DFT results

AgScTe$_2$ (No. 123), pressurized to 1 GPa | MS2 | density of states N(E) averaged over approximately E$_F$ ± 0.2 eV: 0.377 states/eV per atom
Na4PNCl2 (P3m1) | PBE | density of states N(E) averaged over approximately E$_F$ ± 0.2 eV: 0.173 states/eV per atom
CoNi$_2$Cu (No. 156) | PBE | density of states N(E) averaged over approximately E$_F$ ± 0.2 eV: 1.116 states/eV per atom | average Fermi velocity: 2.682 10⁵ m/s | spin polarization around the Fermi energy: -68.71 % | maximum local spin moment: 1.674 Bohr magnetons
CaMnFeAs2 (I-4m2) | PBEsol | density of states N(E) averaged over approximately E$_F$ ± 0.2 eV: 0.671 states/eV per atom | spin polarization around the Fermi energy: -41.80 % | maximum local spin moment: 2.162 Bohr magnetons
fluorite-type Al2Cu (Fm-3m), -2% biaxial strain in the (001) plane | LDA | density of states N(E) averaged over approximately E$_F$ ± 0.2 eV: 0.275 states/eV per atom | average Fermi velocity: 11.22 10⁵ m/s | elastic strain energy: 6.877 meV per atom | average in-plane normal stress (+ tensile, − compressive): -3.929 GPa
Pt$_2$ZnCoO$_4$ (No. 10), -3% biaxial strain parallel to (100) | r²SCAN+SOC | density of states N(E) averaged over approximately E$_F$ ± 0.2 eV: 0.495 states/eV per atom
marcasite-type CrSb$_2$ | PBEsol | density of states N(E) averaged over approximately E$_F$ ± 0.2 eV: 0.556 states/eV per atom | spin polarization around the Fermi energy: -92.65 % | maximum local spin moment: 2.009 Bohr magnetons [observed: ordered moment 1.9 μB (orthorhombic marcasite, for Cr, neutron diffraction)]
CaF2-type CoSi$_2$ | AM05 | density of states N(E) averaged over approximately E$_F$ ± 0.2 eV: 0.339 states/eV per atom | average Fermi velocity: 7.552 10⁵ m/s
TaZrCN (No. 156), uniaxially strained by -2.4% along [1-100] | PBEsol | density of states N(E) averaged over approximately E$_F$ ± 0.2 eV: 0.693 states/eV per atom | average Fermi velocity: 3.070 10⁵ m/s | elastic strain energy: 8.649 meV per atom | uniaxial stress (tension positive): -10.02 GPa
SrCaCu$_2$Se$_4$ (No. 123) | revTPSS | density of states N(E) averaged over approximately E$_F$ ± 0.2 eV: 0.299 states/eV per atom
Co$_2$Pt$_2$GeSi$_3$ (No. 6) | PBEsol | density of states N(E) averaged over approximately E$_F$ ± 0.2 eV: 0.234 states/eV per atom
ThAu (No. 63), under biaxial strain of +1.5% in the (001) plane, other dimensions fixed | r²SCAN+SOC | density of states N(E) averaged over approximately E$_F$ ± 0.2 eV: 1.046 states/eV per atom | average Fermi velocity: 3.131 10⁵ m/s
CoNiCu (I4mm), -2% biaxial strain in the (100) plane | PBEsol | density of states N(E) averaged over approximately E$_F$ ± 0.2 eV: 0.888 states/eV per atom | average Fermi velocity: 3.151 10⁵ m/s | spin polarization around the Fermi energy: -64.67 % | maximum local spin moment: 1.591 Bohr magnetons | average in-plane normal stress (+ tensile, − compressive): -8.316 GPa
PdAuSn8 (C222), +3.38% shear strain between [001] and [100] | r2SCAN (remark: doubtful) | density of states N(E) averaged over approximately E$_F$ ± 0.2 eV: 0.394 states/eV per atom
PtPdSi (No. 156) | vdW-DF2 | density of states N(E) averaged over approximately E$_F$ ± 0.2 eV: 0.272 states/eV per atom
SnMoSe4 (P3m1), on the lattice of SnMoS4 | LDA (remark: doubtful) | density of states N(E) averaged over approximately E$_F$ ± 0.2 eV: 0.230 states/eV per atom
WTi$_2$V$_2$C$_5$ (No. 160), +2.4% biaxial strain parallel to (0001) | PBEsol | density of states N(E) averaged over approximately E$_F$ ± 0.2 eV: 0.376 states/eV per atom
Ge$_3$Sn$_2$C$_3$ (No. 156), uniaxially strained by +3.6% along [0001] | LDA | density of states N(E) averaged over approximately E$_F$ ± 0.2 eV: 0.324 states/eV per atom
Sn$_3$Ge$_2$ (No. 127), uniaxially strained by +1% along [110] | revTPSS | density of states N(E) averaged over approximately E$_F$ ± 0.2 eV: 0.480 states/eV per atom
Ru5Pt3 (Pmm2), +1% uniaxial strain along [100] | PBE | density of states N(E) averaged over approximately E$_F$ ± 0.2 eV: 1.193 states/eV per atom | elastic strain energy: 1.460 meV per atom | uniaxial stress (tension positive): 3.161 GPa
ScAl (No. 227) | rSCAN (remark: doubtful) | density of states N(E) averaged over approximately E$_F$ ± 0.2 eV: 1.144 states/eV per atom
WMo$_3$ (No. 166) | PBE | density of states N(E) averaged over approximately E$_F$ ± 0.2 eV: 0.586 states/eV per atom | average Fermi velocity: 7.382 10⁵ m/s
WZrS$_3$Se (No. 156), pressurized to 6 GPa | PBEsol | density of states N(E) averaged over approximately E$_F$ ± 0.2 eV: 0.278 states/eV per atom
PdNi$_3$Ge$_2$Si$_2$ (No. 6), uniaxial strain ∥ [100]: -3%, transverse dimensions constant | PBEsol | density of states N(E) averaged over approximately E$_F$ ± 0.2 eV: 0.303 states/eV per atom